cubic perovskite strontium stannate by DFT-PBE -> Hill-averaged shear modulus G_H 88.13 GPa, modulus of elasticity (Hill average) 219.3 GPa, elastic stiffness coefficient c11 277.8 GPa, elastic stiffness coefficient c12 75.14 GPa, elastic stiffness coefficient c44 80.29 GPa
β-Si3N4 (space group P63/m), +0.5% uniaxial strain along [0001] by DFT-PBE -> volume 10.7 Å³ per atom [experimental value: unstrained Si3N4 (P63/m): volume = 10.40 Å³/atom (295 K, diffraction)]
Ba3SrTa2O9 (space group P63/mmc), ε_biax = -2.4% in the (10-10) plane by DFT-PBEsol -> direction-averaged hole mass m_h (harmonic mean) 2.691 m_0, strain-induced change in total energy 10.08 meV atom⁻¹, half-trace of the in-plane stress tensor (compression negative) -3.957 GPa
ScNbO4 (space group Cmmm) by MACE-MPA-0 (machine-learned potential) -> volume 12.3 Å³ per atom
ordered In0.5Ga0.5N (space group P-4m2), ε_biax = -2% in the (001) plane by DFT-PBE -> strain-induced change in total energy 6.660 meV atom⁻¹, half-trace of the in-plane stress tensor (compression negative) -3.911 GPa
InCu2AuSn2 (space group I4mm) by PET-OMat-S (machine-learned potential) -> volume 20.1 Å³ per atom
WVS2Se2 (space group P-6m2) by rev-vdW-DF2 -> volume 18.9 Å³ per atom
anatase titanium dioxide (space group I41/amd), uniaxially strained by +2.4% along [001] by GW (G0W0@PBE) -> theoretical smallest direct gap 4.012 eV [experimental value: unstrained TiO2 (anatase, I41/amd): smallest direct gap = 3.5 eV]
WSSe, two-dimensional structure by DFT-PBE -> theoretical smallest direct gap 1.696 eV
LaPd2Ga3 (space group P6/mmm), ε_biax = -1.2% in the (10-10) plane by DFT-PBEsol -> DOS near E_F (about ±0.2 eV) 0.412 states/eV per atom, strain-induced change in total energy 3.757 meV atom⁻¹, half-trace of the in-plane stress tensor (compression negative) -2.752 GPa
Hg3Se2Te (space group P63mc) by DFT-PBEsol -> theoretical VBM–CBM gap 0.00 eV
Al2PAs (space group R3m) by WC -> volume 21.7 Å³ per atom
Fe2CoNi (space group Pmma), +2% biaxial strain in the (010) plane by DFT-PBEsol -> DOS near E_F (about ±0.4 eV) 1.147 states/eV per atom, degree of spin polarisation around E_F -31.01 %, largest atomic spin magnetic moment 2.566 Bohr magnetons, strain-induced change in total energy 1.835 meV atom⁻¹, half-trace of the in-plane stress tensor (compression negative) 1.493 GPa
Si8C7Ge (space group Pm) by DFT-PBEsol (remark: doubtful: it includes the strain energy of another functional's geometry) -> enthalpy of formation -0.03 eV per atom
ferberite (iron tungstate) (space group P2/c), under +1.5% shear between [100] and [010] by DFT-PBEsol -> total magnetic moment per atom 0.67 Bohr magnetons per atom
PtNi3HfSi (space group P3m1) by DFT-PBE -> DOS near E_F (about ±0.4 eV) 0.661 states/eV per atom
ordered In0.25Ga0.75Se0.75S0.25 (space group P3m1), ε_biax = +2% in the (0001) plane by PBE+D3(BJ) -> direction-averaged hole mass m_h (harmonic mean) 0.167 m_0, strain-induced change in total energy 6.029 meV atom⁻¹, half-trace of the in-plane stress tensor (compression negative) 1.879 GPa
CaCo2ZrO6 (space group P4/mmm) by DFT-PBEsol -> ρ_calc 5.882 g/cc, mean distance to the closest neighbouring atom 1.967 angstrom, cell parameter a 3.605 angstrom, unit-cell edge length c 7.499 angstrom, average nearest-neighbor distance at the 20-coordinate Ca site 2.909 angstrom
MnFePt (space group Cm) by PET-OMat-S (machine-learned potential) (remark: doubtful) -> volume 14.0 Å³ per atom
HfZr3N4 (space group P4/mmm), +2.4% biaxial strain in the (001) plane by DFT-PBE -> theoretical VBM–CBM gap 0.00 eV
Fe2Co2Pd (space group I4mm) by MACE-MPA-0 (machine-learned potential) (remark: doubtful: it relaxed to a cell whose proportions differ from the given one's by over 8%) -> elastic stiffness coefficient c44 114.1 GPa
ZrW3C4 (space group R-3m) by DFT-PBEsol -> bulk modulus B_0 348 GPa
zinc oxide, uniaxially strained by -1.5% along [0001] by DFT (LDA) -> theoretical VBM–CBM gap 1.06 eV [experimental value: unstrained ZnO (wurtzite, P63mc): band gap = 3.4 eV (300 K)]
W2TeO9 (space group Cmmm), uniaxially strained by -3.6% along [100] by GLLB-SC (remark: doubtful) -> electron effective mass m* 0.38 m_0